## Ta3Zr3Si4 [Amm2]
MS1 results
volume: 17.0 Å³ per atom

## CoTiSi [Pnma], [100] axis strained uniaxially by +2%
PBEsol results
volume: 12.8 Å³ per atom

## Ag3Co4 [R-3m]
PBEsol results
density of states within about 0.2 eV of the Fermi level: 0.627 states/eV per atom
spin polarisation near the Fermi level: -51.82 %
largest spin moment on one atom: 1.738 μB

## VGaTi3Se8 [R3m]
PBEsol results
density of states within about 0.4 eV of the Fermi level: 0.442 states/eV per atom
spin polarisation near the Fermi level: -8.67 %
largest spin moment on one atom: 1.560 μB

## Cs2TiBr4I2 [Immm]
HSE06 results
volume: 39.7 Å³ per atom

## GaNbZrC [P3m1]
PBEsol results
formation energy: -0.72 eV per atom

## Ga3Al5PAs7 [Pm], +0.8% uniaxial strain along [001]
r²SCAN results
calculated band gap: 1.48 eV

## Nb3ZrSi2 [Fmm2], (010) biaxial strain, ε = +1%
r²SCAN results
density of states within about 0.2 eV of the Fermi level: 0.636 states/eV per atom
energy relative to the unstrained cell: 3.297 meV/atom
mean in-plane stress, positive in tension: 3.394 GPa

## GaIn5Co8Ru2 [I4/mmm]
SevenNet-0 (machine-learned potential) results
volume: 14.4 Å³ per atom

## VC [P-6m2]
HSE06 results
density of states within about 0.2 eV of the Fermi level: 0.195 states/eV per atom
spin polarisation near the Fermi level: 15.69 %
shear modulus (Hill average): 180.1 GPa
Young's modulus (Hill average): 451.6 GPa
elastic constant C11: 535.8 GPa
elastic constant C12: 161.7 GPa
measured: VC (Fm-3m): shear modulus 159 GPa, Young's modulus 430 GPa (polycrystal, ultrasonic)

## VRe [P21/m], +3% shear strain between [010] and [100]
MVS results
density of states within about 0.2 eV of the Fermi level: 0.522 states/eV per atom
mean Fermi velocity: 5.337 10⁵ m/s

## beta-aluminum titanate [Cmcm], [001] axis strained uniaxially by +1%
rigid-ion Morse (force field) results
remark: doubtful: it relaxed to a cell whose proportions differ from the given one's by over 8%
energy relative to the unstrained cell: 0.517 meV/atom
uniaxial stress, positive in tension: 1.579 GPa

## Pb3Si3N8 [P-6], (0001) biaxial strain, ε = +0.8%
r²SCAN results
energy relative to the unstrained cell: 1.094 meV/atom
mean in-plane stress, positive in tension: 1.905 GPa

## Zr4C2NO [R-3m]
WC results
density of states within about 0.2 eV of the Fermi level: 0.338 states/eV per atom

## CrMn7 [I4/mmm]
MACE-MPA-0 (machine-learned potential) results
lowest optical phonon at the zone centre (negative if imaginary): 118.8 cm⁻¹

## Tl3K3H4F2 [C2], using the Cs3K3H4F2 cell parameters
LDA results
electron effective mass: 0.61 electron masses

## Pt2LaGeSb [P4/nmm]
HSE06 results
density of states within about 0.2 eV of the Fermi level: 0.273 states/eV per atom

## ordered Cd0.125Hg0.875Te [C2/m], at 2 GPa
PET-MAD-S 1.6 (machine-learned potential) results
volume: 27.4 Å³ per atom

## Au2InSb [P-1]
WC results
density of states within about 0.4 eV of the Fermi level: 0.406 states/eV per atom

## strontium molybdate (SrMoO4) [I4_1/amd]
r2SCAN-L results
electron effective mass: 1.29 electron masses

## BiCdBaBr [P4/nmm]
vdW-DF-C09 results
lowest optical phonon at the zone centre (negative if imaginary): 40.32 cm⁻¹

## AlFeCu2O4 [P-3m1]
MS-B86bl results
largest spin moment on one atom: 1.012 μB

## Ni2Fe2CoMn [P2/m]
PET-OMat-S (machine-learned potential) results
lowest optical phonon at the zone centre (negative if imaginary): 126.9 cm⁻¹

## C16H10ZnN4S4 [C2]
r2SCAN+D3(BJ)-ATM results
electron effective mass: 2.99 electron masses